MgHg2Cd2S5 [Imm2, no. 44] / PET-OMAD-S (machine-learned potential) (remark: without LO-TO splitting) / highest Γ-point phonon frequency 348 1/cm
LaScGa2 [P4/mmm, no. 123], +1% uniaxial strain along [001] / GGA-PBEsol (remark: without LO-TO splitting) / highest Γ-point phonon frequency 200 1/cm
SrHfO3 [Cmcm, no. 63], -2% biaxial strain in the (001) plane / GGA-PBEsol (remark: without LO-TO splitting) / highest Γ-point phonon frequency 830 1/cm
LaAuZnGa2 [I-4m2, no. 119] / GGA-PBEsol (remark: without LO-TO splitting) / highest Γ-point phonon frequency 228 1/cm
K2Li2SeTe [P4mm] / HISS (remark: without LO-TO splitting) / highest Γ-point phonon frequency 355 1/cm
Ba2FeLi [R3m, no. 160] / r²SCAN (remark: not the ground state; doubtful: the run may have ended in a false, metastable or unconverged electronic or spin state; without LO-TO splitting) / highest Γ-point phonon frequency 258 1/cm
ordered In0.5Ga0.5N [R-3m, no. 166] / GGA-PBEsol (remark: without LO-TO splitting) / highest Γ-point phonon frequency 565 1/cm
MnPdCuGe2 [I-4m2, no. 119] / GGA-PBEsol (remark: without LO-TO splitting) / highest Γ-point phonon frequency 325 1/cm
Nb2Pd [I4/mcm], -2.4% biaxial strain in the (001) plane / MACE-MPA-0 (machine-learned potential) (remark: without LO-TO splitting) / highest Γ-point phonon frequency 251 1/cm
MgMoS4 [P2/c] / r²SCAN (remark: without LO-TO splitting) / highest Γ-point phonon frequency 446 1/cm
AgSeO3 [P21/m], on the lattice of AgTeO3 / HSE06 (remark: without LO-TO splitting) / highest Γ-point phonon frequency 872 1/cm
Hf3SiC [Pm-3m, no. 221] / SevenNet-l3i5 (machine-learned potential) (remark: without LO-TO splitting) / highest Γ-point phonon frequency 469 1/cm
Y2VPt3 [R-3m, no. 166] / PET-OMat-S (machine-learned potential) (remark: without LO-TO splitting) / highest Γ-point phonon frequency 237 1/cm
PdCuSbO [P4/nmm, no. 129], on the lattice of PdCuAsO / r²SCAN (remark: without LO-TO splitting) / highest Γ-point phonon frequency 559 1/cm
wurtzite InSb, +1.5% uniaxial strain along [0001], other dimensions held / r²SCAN (remark: without LO-TO splitting) / highest Γ-point phonon frequency 172 1/cm [measured: unstrained InSb (zincblende, F-43m): highest zone-centre phonon = 179.6 cm⁻¹ (300 K, polarized micro-Raman)]
KAuSe2 [P4/mbm, no. 127] / BEEF-vdW (remark: without LO-TO splitting) / highest Γ-point phonon frequency 207 1/cm [measured: highest zone-centre phonon = 231 cm⁻¹ (far-infrared absorption)]
ordered Sn0.6Si0.4 [Imm2, no. 44], +1% uniaxial strain along [010], other dimensions held / SevenNet-l3i5 (machine-learned potential) (remark: without LO-TO splitting) / highest Γ-point phonon frequency 400 1/cm
Y3Lu5O4 [C2, no. 5] / r²SCAN (remark: without LO-TO splitting) / highest Γ-point phonon frequency 398 1/cm
BeHg2Cd2S5 [Imm2, no. 44] / r²SCAN (remark: without LO-TO splitting) / highest Γ-point phonon frequency 500 1/cm
CrB4 [Immm], -1.6% biaxial strain in the (001) plane / HSE06 (remark: without LO-TO splitting) / highest Γ-point phonon frequency 1020 1/cm
Mg2TiCu [I4/mmm, no. 139] / PET-OMat-S (machine-learned potential) (remark: without LO-TO splitting) / highest Γ-point phonon frequency 280 1/cm
ilmenite ZnSnO3, +2.4% uniaxial strain along [0001] / GGA-PBEsol (remark: without LO-TO splitting) / highest Γ-point phonon frequency 599 1/cm
Nb2Ni [I4/mcm, no. 140] / PET-OMat-S (machine-learned potential) (remark: without LO-TO splitting) / highest Γ-point phonon frequency 319 1/cm
chalcopyrite AgAlTe2, +1.6% biaxial strain in the (110) plane / r²SCAN (remark: without LO-TO splitting) / highest Γ-point phonon frequency 309 1/cm
1T-PtS2 [P-3m1, no. 164] / r²SCAN+D3(BJ) (remark: without LO-TO splitting) / highest Γ-point phonon frequency 346 1/cm [measured: PtS2 (P-3m1): highest zone-centre phonon = 343 cm⁻¹ (film, Raman)]
Pb3Cd2S2Se3 [R3m, no. 160] / r²SCAN (remark: without LO-TO splitting) / highest Γ-point phonon frequency 234 1/cm
wurtzite MgTe [P6_3mc, no. 186], -1% uniaxial strain along [11-20] / GGA-PBEsol (remark: without LO-TO splitting) / highest Γ-point phonon frequency 262 1/cm
ZrTiW2Si2 [P4mm, no. 99] / r²SCAN (remark: without LO-TO splitting) / highest Γ-point phonon frequency 398 1/cm
MgCd2Zn2S5 [Imm2], +0.5% biaxial strain in the (001) plane / r²SCAN (remark: without LO-TO splitting) / highest Γ-point phonon frequency 386 1/cm
antiperovskite Sr3SnO [Pm-3m], -1.6% uniaxial strain along [001] / GGA-PBEsol (remark: without LO-TO splitting) / highest Γ-point phonon frequency 276 1/cm
tetragonal AgGaS2 / LDA (remark: without LO-TO splitting) / highest Γ-point phonon frequency 362 1/cm [measured: highest zone-centre phonon = 368 cm⁻¹ (a transverse E mode)]
Pd2In3 [P-3m1, no. 164], -0.8% biaxial strain in the (0001) plane / HSE03 (remark: doubtful: the k-mesh, or the interpolation on it, may be too coarse; without LO-TO splitting) / highest Γ-point phonon frequency 180 1/cm